Crystal & Space group & Case & Theory & Volume per atom [Å^3/atom] & lab value \\
\hline
Fe2Ba2OS2F2 & I4/mmm, #139 & uniaxial strain ∥ [001]: -2.4% & PET-OMat-S (machine-learned potential) & 18.8 & unstrained Fe2Ba2OS2F2 (I4/mmm): volume = 18.03 Å³/atom (diffraction) \\
In4P2AsSb & P-4m2 & at 6 GPa & DFT (PBE) & 26.7 & - \\